Compound  Space group  System  Functional  Remark  Theoretical band gap [eV]  experiment
NaLi5Bi2  P3m1, No. 156  -  GW (G0W0@PBE)  -  1.03  -
manganese monotelluride (MnTe)  P6_3/mmc, No. 194  -1% (0001) biaxial strain  AM05  -  0.00  MnTe (P63/mmc): band gap = 1.3 eV (roughly, an indirect gap, at liquid-helium temperature, on a bulk sample)
Pb2SSe  R3m  -  r²SCAN  -  0.90  PbS0.5Se0.5 (alloy, Fm-3m): band gap = 0.33 eV (300 K)
In2TeS  P2_1/m, No. 11  -  HSEsol  -  0.78  -
GaAl4BN6  Cm, No. 8  under 3 GPa  HSE06@PBE  -  4.87  -
FeNiGe  P6_3/mmc, No. 194  -  PW91  not the ground state  0.00  -
ZrPtS4  -  free-standing 2D crystal, uniaxial ΔL/L_0 = +1% along the in-plane direction orthogonal to a shortest lattice vector  PBEsol  -  0.78  -
MgCdZn2S4  P3m1, No. 156  uniaxially strained by -1.5% along [0001]  PBEsol+D3(BJ)  -  1.63  -
Ba2LaRuO6  P-1, No. 2  uniaxially strained by +2% along [100]  PBEsol  doubtful: the gap is so narrow that the bands may be crossed or inverted  0.12  -
BaAg2SnS4  I222, No. 23  +1% (001) biaxial strain  PBE0@PBE  -  2.07  unstrained BaAg2SnS4 (orthorhombic, I222): band gap = 1.88 eV (single crystal)
Sn5Si7  P3m1, No. 156  -  optB88-vdW  -  0.00  -
In2Al2S5O  C2, No. 5  uniaxially strained by +2% along [100]  HSE06@PBE  -  1.65  -
Ga3InSb4  Cm, No. 8  -  r2SCAN+D3(BJ)  -  0.00  Ga0.75In0.25Sb (alloy, F-43m): band gap = 0.5 eV (polycrystal, 300 K, electrical and optical)
cubic barium metatitanate  Pm-3m, No. 221  -  HSE06  -  3.14  band gap = 3.41 eV (thermal gap from high-temperature equilibrium conductivity (above 600 C), conductivity minimum vs PO2)
sodium lanthanum titanate (NaLaTi2O6)  P4/mmm, No. 123  -  PBE  -  1.93  -
SnMgS2  P4mm, No. 99  -  HSE06  -  1.23  -